Simulation summary

With r2SCAN, we obtain for Y3CF5 [P-62m] a formation energy of -3.17 eV/atom.
With PBEsol, we obtain for RuAsP [Pmn21] a formation energy of -0.55 eV/atom.
With RPBE, we obtain for MnNiSSe [Pmc2_1, No. 26] (remark: doubtful: it includes the strain energy of another functional's geometry) a formation energy of -0.26 eV/atom.
Calculations on C7Si [P3m1, No. 156] with r2SCAN yield a formation energy of 0.34 eV/atom.
With vdW-DF2, we obtain for ordered Cd0.5Zn0.5S0.5Se0.5 [P3m1, No. 156] a formation energy of -0.83 eV/atom.
With WC, we obtain for LiFe6Ga4 [R-3m, No. 166] (remark: doubtful: it includes the strain energy of another functional's geometry) a formation energy of -0.17 eV/atom.
With PBEsol, we obtain for Si2CGe [P3m1, No. 156] a formation energy of 0.38 eV/atom.
In experiments on SnF2 (C2/c), the formation enthalpy is -672.1 kJ/mol (at 298 K, by solution calorimetry). Calculations on gamma-SnF2 [P41212] with PBE yield a formation energy of -2.26 eV/atom.
Calculations on Mo6GaBi [Pm-3] with PET-OMAD-S (machine-learned potential) yield a formation energy of 0.13 eV/atom.
Calculations on MnVSi2 [P21] with PBE (remark: doubtful: it includes the strain energy of another functional's geometry) yield a formation energy of -0.42 eV/atom.
Experimentally, YGa2 (P6/mmm) has a formation enthalpy of -204 kJ/mol (give or take 0.024, by direct synthesis calorimetry). With SevenNet-0 (machine-learned potential), we obtain for YGa2 [P6/mmm] a formation energy of -0.67 eV/atom.
Calculations on TlNbO4 [Cmmm, No. 65] with PBEsol yield a formation energy of -1.88 eV/atom.
Calculations on ordered Sn0.5Ge0.5S0.5Te0.5 [R3m, No. 160] with LDA (remark: doubtful: it includes the strain energy of another functional's geometry) yield a formation energy of -0.28 eV/atom.
Calculations on Cd2AsI [P3m1, No. 156] with PBEsol yield a formation energy of -0.25 eV/atom.
With PBE, we obtain for YSc2In3N6 [C2] (remark: doubtful: it includes the strain energy of another functional's geometry) a formation energy of -0.73 eV/atom.
Calculations on NbPtS2Se2 [P2/m, No. 10] with r2SCAN+D3(BJ) yield a formation energy of -0.66 eV/atom.
Calculations on Cu3PS4 [Pmn21] with PBE+D3 (remark: doubtful: it includes the strain energy of another functional's geometry) yield a formation energy of -0.36 eV/atom.
With PBEsol, we obtain for Ni3Cu3Sn2 [Pm, No. 6] a formation energy of -0.13 eV/atom.
Calculations on NaBaCeBiO6 [F-43m, No. 216] with MACE-MPA-0 (machine-learned potential) yield a formation energy of -2.30 eV/atom.
With r2SCAN, we obtain for Ge3C [P-4m2, No. 115] a formation energy of 0.52 eV/atom.
With MACE-MPA-0 (machine-learned potential), we obtain for ordered HgS0.5Te0.5 [P-4m2, No. 115] a formation energy of -0.14 eV/atom.
Calculations on GaAl5N5P [P3m1, No. 156] with LDA yield a formation energy of -1.31 eV/atom.
With SevenNet-l3i5 (machine-learned potential), we obtain for NiFe [R-3m, No. 166] a formation energy of 0.05 eV/atom.
Calculations on BaHgPbSe3 [P-6, No. 174] with PBE yield a formation energy of -0.56 eV/atom.
With MACE-MPA-0 (machine-learned potential), we obtain for ScZnGaO4 [R3m, No. 160] a formation energy of -2.47 eV/atom.
With MACE-MPA-0 (machine-learned potential), we obtain for Mg2Co3Cu3C2 [P-4m2, No. 115] a formation energy of 0.10 eV/atom.
Calculations on Sr4MgTi3O10 [I4/mmm, No. 139] with MACE-MPA-0 (machine-learned potential) yield a formation energy of -2.90 eV/atom.
Calculations on ordered Sn0.25Ge0.75 [C2/m, No. 12] with r2SCAN (remark: doubtful: it includes the strain energy of another functional's geometry) yield a formation energy of 0.06 eV/atom.
In the lab, CoSi (P213) shows a formation enthalpy of -100.5 kJ/mol (cubic). Calculations on B20 CoSi [P2_13, No. 198] with PET-OMat-S (machine-learned potential) yield a formation energy of -0.61 eV/atom.
With PBE+D3(BJ), we obtain for KNaF2 [R-3m] a formation energy of -2.78 eV/atom.
With r2SCAN, we obtain for Ga2AlBP4 [Cm, No. 8] a formation energy of -0.42 eV/atom.
Calculations on Cd6SeSTe4 [C222] with r2SCAN yield a formation energy of -0.61 eV/atom.